We ran transition-state theory on optB88-vdW//r2SCAN+rVV10 on the reaction N-H* + TiBr4 → N-TiBr3* + HBr on a-Si3N4 surface bearing 4.3 NH2 groups and 4.3 NH groups per nm² (1.16 nm² cell, gas at 10 Pa) (remark: r2SCAN+rVV10 missed its lab check on sticking probabilities; its edge-sharing tetrahedra may be unusually reactive; one patch of a glass that a learned potential made; the saddle may be that of another motion; the slab has a lower form) and found that its decadic logarithm of the reaction probability per incident molecule at 250 °C is 0.0.
When tetragonal Co2YSi2 (I4/mmm) is calculated with RPBE, the lattice parameter a is 3.9061 Å and the length of lattice vector c is 9.8294 Å. When it is measured, a = 3.888, c = 9.734 Å (powder, X-ray diffraction).
When Cu substituted for Si at the (211) twin boundary of C11b-type MoSi2 (substituting for Si 2.5 Å from the boundary plane, one solute atom per 0.85 nm²) is calculated with r2SCAN meta-GGA (remark: not checked against measurements), the segregation energy relative to a substitutional site in bulk MoSi2 (negative = favorable segregation) is -0.42 eV.
We ran r2SCAN+rVV10 on a C atom (bonded to 3 H and C) of intact adsorbed EtI on bare TiN (100) substrate (coverage 0.86 per nm²) and found that its shortest C-H bond distance is 1.09 Å, its maximum C–H bond length is 1.10 Å, its C-C bond distance is 1.51 Å and its vertical distance above the highest heavy atom of the adsorbate-free surface is 3.3 Å.
We ran rev-vdW-DF2 on the splitting of SiHCH3* into CH3* and SiH* on the TaSi2(10-12) surface with silicon as the outermost layer (remark: this method missed its lab check; the surface itself rearranges) and found that its barrier height from the adsorbed reactant to the transition state is 1.27 eV.
When antipolar orthorhombic (Pbca) ZrO2 with Ba on 9.38% of the cation sites and compensating vacancies on 4.69% of the O sites (stress-free, one quasi-random Zr29Ba3O61 cell) is calculated with DFT-LDA (remark: not checked against measurements), the shortest pseudocubic lattice parameter is 5.019 Å, the intermediate-length cell edge in the pseudocubic setting is 5.142 Å and the length of the longest pseudocubic cell edge is 5.239 Å.
We ran HSE06 hybrid DFT on a complex of a F dopant on an O site and interstitial H in α-quartz GeO2 (in its lowest form at each charge) (remark: not checked against measurements) and found that its relaxation volume in charge state 0 is 14.2 Å3, its dE_f/dε for biaxial strain in the (001) plane, tension positive, q = 0 is -31 meV/%, its strain derivative of the defect formation energy for uniaxial stress along [100] (tensile strain positive), charge state 0, minimum over defect orientations is -29 meV/% and its strain derivative of the defect formation energy for uniaxial stress along [100] (tensile strain positive), charge state 0, maximum over defect orientations is 2 meV/%.
We ran r2SCAN meta-GGA on the O atom (of those within 4 Å) whose 1s level changes most at an O vacancy holding one H (charge +1) in Ga2O3 (amorphous) (remark: such values missed their lab check; a learned potential made the glass; some sites include a lasting rearrangement of the glass) and found that its ¹⁷O NMR quadrupolar coupling magnitude abs(C_Q), averaged over 12 sites is 5.81 MHz, its minimum magnitude of the ¹⁷O quadrupolar coupling constant C_Q over 12 sites is 4.26 MHz, its unsigned ¹⁷O QCC (C_Q), max. over 12 sites is 7.37 MHz and its spread (1 s.d.) in the absolute value of the nuclear quadrupole coupling constant C_Q of ¹⁷O among 12 sites is 0.98 MHz.
We ran DD-RSH-CAM on interstitial Ru in zircon-type HfSiO4 (remark: a lower state may be missing; this method missed its lab check on levels) and found that its zero-phonon line for hole capture in charge state +1 is 5.10 eV, its lattice relaxation energy for hole capture by the +1 charge state is 1.89 eV, its mean phonon energy of the q → q + 1 hole-capture transition with q = +1 is 62 meV, its lower bound on the Huang–Rhys factor S for hole capture in charge state +1 is 30.4, its classical NMP hole-capture barrier (initial charge state +1) is 1.37 eV and its emission peak energy for radiative hole capture in charge state +1 is 3.21 eV.
When La3Sn7 (Cmmm) (r2SCAN structure, axes a < c < b) is calculated with r2SCAN + SOC, the a-axis ρ₀λ figure of merit in the constant-mean-free-path approximation is 22.1 ×10⁻¹⁶ Ω m², the ρ₀λ product along b (constant mean free path approximation) is 34.8 ×10⁻¹⁶ Ω m², the ρ₀λ product along c (constant mean free path approximation) is 26.7 ×10⁻¹⁶ Ω m² and the resistivity × mean free path (constant MFP, based on direction-averaged conductivity) is 26.9 ×10⁻¹⁶ Ω m².
We ran HSE06 hybrid DFT on single Al adatom on a freestanding 1T-ZrS2 monolayer (remark: depends on the cell's size; not checked against measurements) and found that its neutral defect formation energy referenced to fcc Al is 1.08 eV.
When the reaction O-H* + MoO2Cl2 → O-MoO2Cl* + HCl at a full inhibitor layer of trimethoxy(propyl)silane (bound by Si(nPr)(OMe)3 + H* → SiC5H13O2* + CH4O; 1.6 per nm²), less one molecule per cell, on amorphous Ta2O5 with 4.7 OH per nm² (1.27 nm² cell, gas at 10 Pa) is calculated with transition-state theory on HSE06-D3(BJ)//r2SCAN+rVV10 (remark: not checked against measurements; an unconfirmed saddle; one patch of a glass that a learned potential made; the slab has a lower form; with estimated vibrations), the Arrhenius parameter Ea for the rate constant from the adsorbed state at 400 °C is 0.76 eV, the log10[k(400 °C)/s⁻¹] for the adsorbed precursor state reacting is 7.5 and the decadic logarithm of the reaction probability per incident molecule at 400 °C is -0.9.